Computed values

At the r²SCAN+rVV10 level, CoNi4 (space group I4/mmm, #139) shows an average volume per atom of 10.4 Å³/atom.

According to HSE06 hybrid DFT, antimony trifluoride (space group P63/mmc, #194) has an average volume per atom of 12.2 Å³/atom. When SbF3 (Ama2) is measured, the volume is 16.76 Å³/atom (diffraction).

According to GGA-PBEsol, InNbP2O8 (space group C2/m, #12) has an average volume per atom of 15.6 Å³/atom.

At the GGA-PBEsol level, Co3Ir2Si5 (space group C2/m, #12) shows an average volume per atom of 11.9 Å³/atom.

At the GGA-PBEsol level, C1b NiMnSb (+0.75% biaxial strain in the (001) plane) shows an average volume per atom of 16.5 Å³/atom. As measured, unstrained NiMnSb (F-43m) has a volume of 17.29 Å³/atom (diffraction).

According to r2SCAN meta-GGA, BaRuN3 (space group Cmcm, #63) has an average volume per atom of 16.0 Å³/atom.

According to GGA-PBEsol, IrNi4CuAl4 (space group Cm, #8) (-3% biaxial strain in the (100) plane) has an average volume per atom of 11.6 Å³/atom.

At the rev-vdW-DF2 level, VS3 (space group Cmcm, #63) (at 1 GPa) shows an average volume per atom of 16.1 Å³/atom.

According to HSE06 hybrid DFT, Cd7STe6 (space group R3m, #160) (+1% biaxial strain in the (0001) plane) has an average volume per atom of 34.2 Å³/atom.

According to DFT-LDA, ZrMnGe (space group I4/mmm, #139) (+1.5% uniaxial strain along [001]) (remark: doubtful) has an average volume per atom of 15.4 Å³/atom.

According to r2SCAN meta-GGA, Ti3VC3N (space group R3m, #160) has an average volume per atom of 9.6 Å³/atom.

According to rigid-ion Morse (force field), magnesium orthostannate (space group C2/m, #12) (-0.75% uniaxial strain along [100]) has an average volume per atom of 11.6 Å³/atom.

At the ωB97X level, NaYbSe2 (space group P63/mmc, #194) shows an average volume per atom of 25.8 Å³/atom. Measurements on NaYbSe2 (R-3m) find a volume of 24.67 Å³/atom (298 K, diffraction).

At the SevenNet-0 (machine-learned potential) level, LaNiO3 (space group R-3c, #167) (-1.5% biaxial strain in the (0001) plane) shows an average volume per atom of 11.5 Å³/atom. When unstrained LaNiO3 (R-3c) is measured, the volume is 11.30 Å³/atom (diffraction).

According to GGA-PBEsol, sigma-Ta2Al (space group P42/mnm, #136) (+3.6% biaxial strain in the (110) plane) has an average volume per atom of 17.5 Å³/atom.

At the r2SCAN meta-GGA level, Al2TaC2 (space group C2/m, #12) (C2/m order) shows an average volume per atom of 11.7 Å³/atom.

At the SevenNet-0 (machine-learned potential) level, Cu2HgTiSeTe3 (space group Cm, #8) shows an average volume per atom of 28.5 Å³/atom.

At the MACE-MPA-0 (machine-learned potential) level, SrYMg4Pt2 (space group Amm2, #38) (-1% uniaxial strain along [100]) shows an average volume per atom of 23.2 Å³/atom.

At the GGA-PBEsol level, CuCoSnS4 (space group Imma, #74) shows an average volume per atom of 17.3 Å³/atom.

According to PET-OMAD-S (machine-learned potential), Ti5Si (space group R32, #155) has an average volume per atom of 15.7 Å³/atom.

At the GGA-PBEsol level, Zr3Ti3N (space group P1) shows an average volume per atom of 17.5 Å³/atom.

At the PET-MAD-S 1.6 (machine-learned potential) level, RaPtCl6 (space group R-3m) (+0.75% biaxial strain in the (0001) plane) shows an average volume per atom of 27.7 Å³/atom.

At the SevenNet-0 (machine-learned potential) level, Ce2RhCuGe4 (space group Amm2) shows an average volume per atom of 19.7 Å³/atom.

According to HSE06 hybrid DFT, Zn4SiGe3O12 (space group Cm, #8) (+1% biaxial strain in the (010) plane) has an average volume per atom of 14.1 Å³/atom.

At the GGA-PBEsol level, YNbGe (space group I4/mmm, #139) shows an average volume per atom of 20.4 Å³/atom.

According to PET-OMat-S (machine-learned potential), MgCoCu2B (space group P4/mmm, #123) has an average volume per atom of 12.1 Å³/atom.

According to GGA-PBEsol, Li2CaZrAs4 (space group P4mm, #99) has an average volume per atom of 18.6 Å³/atom.

At the HSE06 hybrid DFT level, Al3GaBP5 (space group Cm, #8) (-1% uniaxial strain along [001]) shows an average volume per atom of 18.4 Å³/atom.

At the r2SCAN meta-GGA level, Zr4PbC2Se (space group P-6m2, #187) shows an average volume per atom of 17.6 Å³/atom.

At the PET-OMat-S (machine-learned potential) level, TiNi5 (space group Cmmm) shows an average volume per atom of 11.4 Å³/atom.

At the r²SCAN+D3(BJ) level, C2H6Zn (space group P21/c, #14) shows an average volume per atom of 9.2 Å³/atom. Experiment gives C2H6Zn (P21/c) a volume of 10.61 Å³/atom (150 K, diffraction).

According to r2SCAN meta-GGA, ruthenium monoboride (space group P-6m2, #187) (-0.8% uniaxial strain along [11-20]) has an average volume per atom of 10.0 Å³/atom.